Computed values

Sr-åkermanite (Sr$_2$MgSi$_2$O$_7$) [P$\bar{4}$2$_1$m, No. 113] by diffusion Monte Carlo on cohesion (with LDA's fixed nodes, against r²SCAN) => cohesive energy correction ΔE$_{coh}$ from diffusion quantum Monte Carlo -0.02 eV atom⁻¹
Ba$_2$CeMnO$_5$ [Pnma, No. 62] by HSE06 hybrid DFT => calculated E$_{gap}$ 2.82 eV
Th$_2$TiAl$_3$ [R$\bar{3}$m, No. 166], (20$\bar{2}$5) facet by r2SCAN meta-GGA => specific surface energy 1.58 J m⁻²
Sc$_3$FeAl$_3$Ge$_2$ [P$\bar{6}$2m, No. 189] by r2SCAN meta-GGA => formation energy per atom -0.69 eV atom⁻¹
Hf$_2$Ga [I4/mcm, No. 140] by r2SCAN meta-GGA => mean atomic volume 19.6 Å3/atom; vs experiment: volume = 19.74 Å³/atom (diffraction)
TiV$_2$N [P4/nmm, No. 129] by r2SCAN meta-GGA => K$_0$ 200 GPa
FeAs2 [Pnnm] by r2SCAN meta-GGA => formation energy per atom -0.13 eV atom⁻¹; vs experiment: formation enthalpy = -86 kJ/mol, or -0.2971 eV/atom (powder, high-temperature calorimetry by Stolyarova)
CrMnB$_3$ [Cmcm, No. 63] by DFT (PBEsol) => net magnetization 0.26 μB/atom
CeCrB$_4$ [Pbam, No. 55] by r2SCAN meta-GGA => mean atomic volume 10.3 Å3/atom
Zn$_2$SnSe$_4$ [I$\bar{4}$, No. 82] by r2SCAN meta-GGA => calculated E$_{gap}$ 1.26 eV
Cr$_3$Mn$_3$Ni$_{16}$Si$_7$ [R3m, No. 160] by r2SCAN meta-GGA => largest atom-resolved magnetic moment 3.93 Bohr magnetons, saturation magnetisation μ_0M_s 0.32 T, abs(P(E$_F$)) 3 %, energetic preference for ferromagnetism over the lowest-lying alternative ordering -114 meV per magnetic atom
InV$_2$O$_6$ [Cm, No. 8] by HSE06 hybrid DFT (remark: the magnetic order is undecided) => net magnetization 0.11 μB/atom
Li$_3$Cr$_2$(PO$_4$)$_2$F$_2$ [P$\bar{1}$, No. 2] by the RPA on the spins' coupling (on r²SCAN+U's orbitals) (remark: too small to rank the orders) => FM stabilisation energy in the random-phase approximation (RPA) -1 meV per magnetic atom
rock-salt LaP [Fm$\bar{3}$m, No. 225], (100) facet by r2SCAN meta-GGA => specific surface energy 0.66 J m⁻²
YNiSi [Pnma, No. 62] by r2SCAN meta-GGA => G 66 GPa, modulus of elasticity 167 GPa
Ca$_2$PN$_3$ [Cmce, No. 64] by HSE06 hybrid DFT => calculated E$_{gap}$ 3.90 eV
Na$_2$TeO$_4$ [Pbcn, No. 60] by r2SCAN meta-GGA => net magnetization 0.00 μB/atom
Sc$_4$HfN$_4$ [R$\bar{3}$m, No. 166] by r2SCAN meta-GGA => formation energy per atom -1.91 eV atom⁻¹
Tl$_2$WCl$_6$ [I4/mmm, No. 139] by r2SCAN meta-GGA (remark: the magnetic order is undecided) => largest atom-resolved magnetic moment 1.16 Bohr magnetons, saturation magnetisation μ_0M_s 0.00 T
Ba$_3$SrSn$_2$O$_6$ [P$\bar{3}$m1, No. 164] by G0W0 with the Bethe-Salpeter equation (from r²SCAN) => energy of the lowest-lying direct excitonic state at the G₀W₀+BSE level 3.36 eV, calculated excitonic binding energy entering the optical bandgap 0.52 eV
SnVO$_4$ [Cmmm, No. 65] by r²SCAN+U => density 5.91 g/cm³, E$_{hull}$ (compound itself excluded from the hull) 27 meV/atom
SiSe [Cmc2$_1$, No. 36] by diffusion Monte Carlo on cohesion (with LDA's fixed nodes) => diffusion Monte Carlo cohesive energy 3.968 eV atom⁻¹
AgCdInS$_3$ [Cm, No. 8] by HSE06 hybrid DFT => calculated smallest direct gap 1.26 eV
Ti3CSb [Cmcm] by r2SCAN meta-GGA => G 74 GPa, modulus of elasticity 190 GPa